How well do first-principles methods describe Y4NiCd (F-43m)?

Lattice constant a: calculated: DFT-PBE 13.54 Å | experiment: 13.56 Å (Guinier powder X-ray diffraction)